DFT results

When Ag2In2GeSe6 in Cc, monoclinic is calculated with revTPSS, the theoretical VBM–CBM gap is 0.55 eV. Measurements on it find a band gap of 1.62 eV (100 K, optical absorption edge).

When stannite CZTSe (with r2SCAN cell and atomic positions) is calculated with LAK, the theoretical VBM–CBM gap is 0.20 eV. In the lab, Cu2ZnSnSe4 (tetragonal (kesterite or stannite), I-4) shows a band gap of 0.95 eV (300 K, spectroscopic ellipsometry).

We ran B3LYP on β-Na2S2 in P63/mmc and found that its theoretical VBM–CBM gap is 2.64 eV.

When half-Heusler ZrCoSb in F-43m is calculated with r2SCAN0, the theoretical VBM–CBM gap is 2.37 eV.

We ran B3LYP on copper aluminate spinel and found that its theoretical VBM–CBM gap is 2.70 eV.

When berndtite (tin(IV) sulfide) in P-3m1, trigonal (geometry: r2SCAN-rVV10) is calculated with PBEsol with ACBN0's U's, the theoretical VBM–CBM gap is 1.82 eV. In experiments on it, the band gap is 2.28 eV (single crystal, 300 K, indirect, XPS and IPES).

We ran HSE06+D3 on Heusler Ru2HfSn in Fm-3m and found that its theoretical VBM–CBM gap is 0.37 eV.

We ran r2SCANh on zinc-blende AlP in F-43m (on the r2SCAN structure) and found that its theoretical VBM–CBM gap is 2.41 eV. In experiments on it, the band gap is 2.5 eV.

We ran G0W0 from HSE06 on cotunnite-type SnCl2 in Pnma (on the r2SCAN+rVV10 structure) and found that its theoretical VBM–CBM gap is 4.99 eV. In the lab, SnCl2 (Pnma) shows a band gap of 3.9 eV (300 K, diffuse reflectance).

When the strontium tin selenide Sr2SnSe5 in P21212, orthorhombic is calculated with revPBE+D3, the theoretical VBM–CBM gap is 0.87 eV.

When monoclinic GaTe in C2/m is calculated with LAK, the theoretical VBM–CBM gap is 1.30 eV. As measured, GaTe (C2/m) has a band gap of 1.69 eV.

When the thallium lead telluride Tl4PbTe3 in I4/mcm, tetragonal (geometry: r2SCAN-rVV10) is calculated with B3LYP, the theoretical VBM–CBM gap is 0.91 eV. In the lab, it shows a band gap of 0.19 eV (tetragonal, single crystal, ellipsometry / UV-vis diffuse reflectance).

When Na2Ti3O7 (sodium trititanate) in P21/m, monoclinic is calculated with BLYP, the theoretical VBM–CBM gap is 2.95 eV. Experiment gives it an optical gap of 3.7 eV (pristine, undoped, UV-vis diffuse reflectance).

We ran B3LYP on Cs3As (caesium arsenide) in P63cm, hexagonal (geometry: r2SCAN-rVV10) and found that its theoretical VBM–CBM gap is 1.03 eV.

When 1T-vanadium diselenide in P-3m1, trigonal is calculated with optB88-vdW, the theoretical VBM–CBM gap is 0.00 eV.

We ran HISS on Ruddlesden-Popper Sr2TiO4 in I4/mmm (on the r2SCAN structure) and found that its theoretical VBM–CBM gap is 4.26 eV. As measured, it has a band gap of 3.5 eV (powder, UV-Vis against BaSO4).

When Cs2HgSn3S8 in P212121 is calculated with r2SCAN+rVV10, corrected for spin-orbit coupling, the theoretical VBM–CBM gap is 1.98 eV. Experiment gives Cs2HgSn3S8 (P212121) a band gap of 2.72 eV (orthorhombic).

We ran RPBE on KTP-type thallium titanyl phosphate and found that its theoretical VBM–CBM gap is 2.82 eV.

When orthorhombic perovskite neodymium scandate is calculated with HSE06+D3 (remark: 4f levels left out), the theoretical VBM–CBM gap is 6.23 eV. Experimentally, NdScO3 (Pnma) has a band gap of 5.52 eV (film, ellipsometry).

When euclase (BeAlSiO4(OH)) is calculated with revPBE, the theoretical VBM–CBM gap is 5.40 eV.

We ran HSE06+D3 on scheelite-type sodium periodate in I41/a, tetragonal and found that its theoretical VBM–CBM gap is 4.05 eV.

We ran an optimally tuned hybrid with spin-orbit coupling on In6S7 (hexaindium heptasulfide) in P21/m, monoclinic (with r2SCAN cell and atomic positions) and found that its theoretical VBM–CBM gap is 1.14 eV. Experiment gives In6S7 (P21/m) a band gap of 0.75 eV (intrinsic dark conductivity).

We ran rev-vdW-DF2 on Dy4GaSbS9 in Aea2, orthorhombic (remark: 4f levels left out) and found that its theoretical VBM–CBM gap is 2.13 eV. In experiments on it, the band gap is 2.58 eV (orthorhombic).

We ran PBE+D3 on half-Heusler GdPdBi and found that its theoretical VBM–CBM gap is 0.10 eV. In the lab, GdPdBi (F-43m) shows a band gap of 0.07 eV (polycrystal, thermal activation of resistivity above room temperature).

We ran B3LYP on M'-yttrium tantalate and found that its theoretical VBM–CBM gap is 6.09 eV. As measured, YTaO4 (P2/c) has an optical gap of 5.1 eV (at an unstated temperature, from absorption and luminescence, on a powder).

When beta-GeS2 in P21/c is calculated with DFT-r2SCAN, the theoretical VBM–CBM gap is 2.71 eV. When GeS2 (phase not stated) is measured, the band gap is 3.4 eV.

When KCu4AsS4 in P21, monoclinic is calculated with optB88-vdW, the theoretical VBM–CBM gap is 1.25 eV.

When zircon-type yttrium orthophosphate (with r2SCAN cell and atomic positions) is calculated with G0W0 from HSE06, the theoretical VBM–CBM gap is 9.71 eV. When YPO4 (I41/amd) is measured, the optical gap is 8.55 eV (powder, 7 K, exciton peak in VUV luminescence excitation spectrum).

When marcasite-type ruthenium diarsenide in Pnnm, orthorhombic is calculated with revPBE, the theoretical VBM–CBM gap is 0.45 eV. In the lab, it shows a band gap of 0.69 eV (powder, temperature-dependent resistivity).

We ran mBJ on Ca12Al14O33 (C12A7) in I-4, tetragonal (with r2SCAN cell and atomic positions) and found that its theoretical VBM–CBM gap is 4.37 eV. Experimentally, Ca12Al14O33 (C12A7, I-43d) has a band gap of 7.0 eV.

We ran revPBE+D3 on cubic titanium tetrabromide and found that its theoretical VBM–CBM gap is 2.63 eV.

We ran revPBE+D3 on yellow-phase caesium lead iodide and found that its theoretical VBM–CBM gap is 2.60 eV.